First-principles data

1. cubic CdGa2S4 (Fd-3m): PBEsol+D3 hole effective mass m_h* harmonically averaged over directions 0.648 m_e; vs experiment: CdGa2S4 (I-4): hole mass = 0.59 m_e (single crystal, 10 K, analysis of measured exciton spectra)
2. orthorhombic Li2TaNbO6 (Amm2), biaxial ε_∥ = +4.5%, (100) plane: PBE (remark: doubtful) hole effective mass m_h* harmonically averaged over directions 4.211 m_e
3. tetragonal ordered Hf0.25Zr0.75O2 (P-4m2): r2SCAN volume per atom 11.2 Å^3/atom
4. Ga2AlAs3 (R3): PBE+D3(BJ) calculated direct gap E_g,dir 0.685 eV
5. rhombohedral AlSb (R-3m): PBE elastic constant C44 -2.00 GPa
6. SrCo3Rh4O12 (Im-3): PBE+U volume per atom 10.5 Å^3/atom
7. fcc Ir (Fm-3m): PBEsol bulk modulus B_0 391 GPa; vs experiment: bulk modulus = 383 GPa (fcc, powder, 300 K, diamond-anvil cell x-ray diffraction)
8. WPCl, sheet, +4% biaxial strain in its plane: PBE (remark: doubtful) E_vac − E_VBM 6.03 eV
9. hexagonal Mg4As2S (P-6m2): PBEsol+SOC volume per atom 26.0 Å^3/atom
10. trigonal InBNAs (P3m1): LDA (remark: doubtful: the cell's symmetry or starting geometry may have kept it from a lower structure) density of states N(E) averaged over approximately E_F ± 0.4 eV 0.252 states/eV per atom
11. monoclinic Cd3Zn3STe5 (Cm), biaxial ε_∥ = -1.5%, (001) plane: PBEsol calculated direct gap E_g,dir 0.571 eV
12. tetragonal ordered Hf0.5Zr0.5N (P4/mmm), biaxial ε_∥ = +1.6%, (001) plane: PBEsol minimum optical phonon frequency ω_min at the Γ point (imaginary modes negative) 172.2 cm-1
13. tetragonal TaNiAl2 (I-4m2), +2% axial strain in the [110] direction: LDA unit-cell parameter a 3.783 Å, c 7.885 Å, calculated density 8.644 g/cm3, average nearest-neighbour interatomic distance 2.650 Å, smallest first-neighbour distance of nickel 2.650 Å, d_max from Ni to its first coordination shell 2.732 Å
14. trigonal ordered Cd0.5Zn0.5S (P3m1), biaxial ε_∥ = -1.2%, (0001) plane: PBEsol calculated E_g 1.18 eV
15. tetragonal Ru4Pt2NiAl7 (P4mm), -2.4% strain along the [110] axis, no transverse cell relaxation: PBEsol calculated E_g 0.00 eV
16. rhombohedral Li2NbBiO6 (R3), +1% axial strain in the [0001] direction: MACE-MPA-0 (machine-learned potential) volume per atom 12.5 Å^3/atom
17. orthorhombic W6Ir5Pt (Pmm2), under an applied pressure of 2.5 GPa: PBEsol calculated E_g 0.00 eV
18. Li2CoCl4 (Cmmm), +1.6% uniaxial strain along [100], other dimensions held: PET-OMat-S (machine-learned potential) E(ε) − E(0) 0.597 meV per atom, uniaxial stress (tension positive) 0.628 GPa
19. β-quartz SiO2: optB88-vdW electron band mass 0.53 m_e; vs experiment: SiO2 (amorphous): electron mass = 0.5 m_e (film, tunnelling effective mass, thermally grown thin oxide, Fowler-Nordheim tunnelling)
20. AlB7P8 (P-6m2), at 1.5 GPa: PBE+D3(BJ) volume per atom 15.4 Å^3/atom
21. monoclinic Li2ZrO3, biaxial ε_∥ = +1.5%, (001) plane: PBE calculated direct gap E_g,dir 3.924 eV; vs experiment: unstrained Li2ZrO3 (C2/c): smallest direct gap = 5.5 eV (powder, UV-vis diffuse reflectance)
22. monoclinic NaO3Cl (P21/m): rSCAN (remark: doubtful) hole effective mass m_h* harmonically averaged over directions 3.719 m_e
23. rhombohedral MoSeTe (R3m): rev-vdW-DF2 bulk modulus B_0 45 GPa
24. β-tin Ge: PBEsol calculated density 6.576 g/cm3, average nearest-neighbour interatomic distance 2.656 Å, unit-cell parameter a 5.125 Å, c 2.793 Å, smallest separation between any germanium atom and another atom 2.656 Å; vs experiment: Ge (diamond, Fd-3m): density = 5.3267 g/cm³ (300 K)
25. rhombohedral Cd2Zn3S3Te2 (R3m), biaxial ε_∥ = +1%, (11-20) plane: CHGNet 0.3.0+D3(BJ) (machine-learned potential) volume per atom 25.0 Å^3/atom
26. cubic ordered Al0.75Ga0.25N (Pm-3m), under an applied pressure of 9 GPa: GW (G0W0@PBE) calculated direct gap E_g,dir 3.844 eV; vs experiment: Al0.75Ga0.25N (alloy, wurtzite, P63mc): band gap = 5.25 eV (film, 300 K, deep-UV photoluminescence)
27. IrIn3 (P42/mnm): LDA formation energy from the elements -0.20 eV per atom
28. monoclinic AgAl3 (C2/m), initial symmetry C2/m: MACE-MPA-0 (machine-learned potential) energy relative to the P-1 phase 0.00 meV per atom
29. cubic NiSi (F-43m), under an applied pressure of 12 GPa: RPBE density of states N(E) averaged over approximately E_F ± 0.2 eV 0.457 states/eV per atom, mean magnitude of the group velocity on the Fermi surface 8.794 10⁵ m/s
30. orthorhombic InAl5P2As4 (Pmm2): PBE0@PBE calculated E_g 2.51 eV
31. Ti2NbGe6 (C222): PET-OMat-S (machine-learned potential) volume per atom 16.3 Å^3/atom
32. tetragonal PbHgSeTe (P4/mmm): PBEsol unit-cell parameter a 4.378 Å, c 5.902 Å, calculated density 9.016 g/cm3, average nearest-neighbour interatomic distance 2.951 Å, smallest first-neighbour distance of mercury 2.951 Å, d_max from Hg to its first coordination shell 3.096 Å